Computed values

When ordered CdS0.5Te0.5 in P3m1, no. 156 is calculated with DFT-LDA, the volume per atom is 28 Å3/atom. When diamond-cubic Ge in Fd-3m, no. 227 is calculated with r2SCAN meta-GGA, the volume per atom is 23 Å3/atom. In the lab, Ge (Fd-3m) shows a volume of 22.64 Å³/atom (298 K, diffraction).